DFT results

SevenNet-l3i5 (machine-learned potential) run on EuNi2Ge2 (I4/mmm, No. 139), -1% uniaxial strain along [110] finished: volume = 17 Å³ per atom
SevenNet-l3i5+D3(BJ) (machine-learned potential) run on K3Cl2I (P-6m2, No. 187), at 2 GPa finished: volume = 32 Å³ per atom
r²SCAN run on YPtSb (F-43m) finished: volume = 24 Å³ per atom [experiment: volume 23.05 Å³/atom (diffraction)]
MACE-MPA-0 (machine-learned potential) run on IrMn (P4/mmm, No. 123) finished: volume = 14 Å³ per atom [experiment: volume 13.53 Å³/atom (diffraction)]